1. ordered In0.5Ga0.5S in No. 187: GW (G0W0@PBE) calculated E_g^dir 1.933 eV
2. AlZr3 in No. 223, on the lattice of Nb3Al: r2SCAN speed of sound (longitudinal, polycrystalline) 6.426 km s⁻¹, aggregate shear-wave velocity V_S 3.226 km s⁻¹, Debye temperature derived from elastic moduli 415.5 K
3. ordered InSe0.5S0.5 in No. 160, -0.75% uniaxial strain along [0001]: LDA energy difference ΔE with respect to the unstrained lattice 0.292 meV atom⁻¹, uniaxial tensile stress (negative in compression) -0.263 GPa
4. ordered W0.5Mo0.5O3 in No. 4, -2.25% uniaxial strain along [010], other dimensions held: PBEsol average nearest-neighbor distance ⟨d_NN⟩ 1.770 Å, smallest first-neighbour distance of tungsten 1.763 Å, longest W bond length in the first coordination shell 2.145 Å
5. Al2AsInP4 in No. 156: r2SCAN+D3(BJ) (remark: doubtful) density of states within about 0.2 eV of the Fermi energy 0.160 states/eV per atom
6. ordered ZnSn0.5Si0.25Ge0.25N2 in No. 1, -2% biaxial strain in the (001) plane: r2SCAN calculated band-gap energy 1.64 eV
7. high quartz (O2Si), +1% uniaxial strain along [1-100]: MACE-MPA-0 (machine-learned potential) volume per atom 14.0 Å3/atom; vs experiment: unstrained O2Si (P6222): volume = 13.23 Å³/atom (diffraction)
8. PdSi4Ti2Zr in No. 47: LDA volume per atom 14.6 Å3/atom
9. BiP6 in No. 12, +1% uniaxial strain along [001]: LDA density of states within about 0.2 eV of the Fermi energy 0.406 states/eV per atom
10. Mg2SSe2Zn in No. 119: PBEsol0 calculated band-gap energy 3.61 eV
11. RuTa2W in No. 123, -1.5% uniaxial strain along [110]: PBEsol lowest optical phonon frequency at Γ (imaginary shown as negative) 95.40 cm^-1
12. ordered BaHf0.75Zr0.25S3 in No. 2, -3% uniaxial strain along [001], other dimensions held: WC calculated band-gap energy 1.04 eV
13. Cr2SnV in No. 225: SevenNet-0 (machine-learned potential) speed of sound (longitudinal, polycrystalline) 4.890 km s⁻¹, aggregate shear-wave velocity V_S 0.953 km s⁻¹, Debye temperature derived from elastic moduli 134.2 K
14. ordered Zr0.5Ti0.5Se2 in No. 65: RPBE (remark: doubtful) density of states within about 0.2 eV of the Fermi energy 0.141 states/eV per atom
15. Lu in Fm-3m: revTPSS density of states within about 0.2 eV of the Fermi energy 1.450 states/eV per atom, mean Fermi speed 3.571 10⁵ m/s
16. ordered Ge0.875Sn0.125 in No. 8: PBEsol enthalpy of formation 0.05 eV atom⁻¹
17. ordered PbZr0.5Ti0.5O3 in No. 107: PBEsol calculated band-gap energy 2.19 eV
18. MgO, +2% biaxial strain in the (001) plane: GW (G0W0@PBE) calculated band-gap energy 6.84 eV; vs experiment: unstrained MgO (Fm-3m): band gap = 7.6 eV
19. chalcopyrite As2CdSi, +4.5% biaxial strain in the (001) plane, other dimensions held: PBE lowest optical phonon frequency at Γ (imaginary shown as negative) 48.97 cm^-1
20. Al2CuIr in No. 123: LDA enthalpy of formation -0.56 eV atom⁻¹
21. HfZrAs2P2 in Pm: PBEsol (remark: doubtful: it includes the strain energy of another functional's geometry) enthalpy of formation -0.95 eV atom⁻¹
22. BiGaIn2O6 in No. 146: PBE bulk modulus B_0 131 GPa
23. ordered InP0.5As0.5 in No. 115, +2.25% biaxial strain in the (001) plane: r2SCAN energy difference ΔE with respect to the unstrained lattice 6.858 meV atom⁻¹, direction-averaged in-plane stress σ_ip (positive for tension) 1.818 GPa
24. BaPbHf2O6 in P4/mmm: MS2 (remark: doubtful: it includes the strain energy of another functional's geometry) enthalpy of formation -3.09 eV atom⁻¹
25. Mg4SeTe3 in P3m1, +1.5% biaxial strain in the (0001) plane: LDA relative permittivity ε_r (electronic contribution, averaged over directions) 5.484
26. Pb4SSe2Te in Pmmm: PET-OMat-S (machine-learned potential) lowest optical phonon frequency at Γ (imaginary shown as negative) -59.36 cm^-1
27. PtS in P42/mmc: r2SCAN volume per atom 18.7 Å3/atom; vs experiment: volume = 18.36 Å³/atom (diffraction)
28. BrGa2P in No. 160, on the lattice of Ga2PCl: PBE0@PBE calculated E_g^dir 2.410 eV
29. CoFeNiPt in No. 47, +2.4% biaxial strain in the (010) plane, other dimensions held: PBEsol average nearest-neighbor distance ⟨d_NN⟩ 2.573 Å, smallest first-neighbour distance of cobalt 2.573 Å, longest Co bond length in the first coordination shell 2.632 Å
30. ordered Hg0.5Zn0.5Cl2, atomically thin sheet, +1.5% uniaxial strain in its plane, at right angles to a shortest lattice vector: MACE-MPA-0+D3(BJ) (machine-learned potential) energy difference ΔE with respect to the unstrained lattice 0.461 meV atom⁻¹, uniaxial stress (tension positive) 0.235 N/m
31. AlBN2 in P3m1, -1.5% biaxial strain in the (0001) plane: PBEsol lowest optical phonon frequency at Γ (imaginary shown as negative) 299.9 cm^-1, relative permittivity ε_r (electronic contribution, averaged over directions) 4.949
32. CN4Nb4Ta in No. 156: PW91 density of states within about 0.2 eV of the Fermi energy 0.301 states/eV per atom